Computed values

rock-salt SnTe by LDA -> average volume per atom 30 Å³/atom [lab value: volume = 31.55 Å³/atom (diffraction)]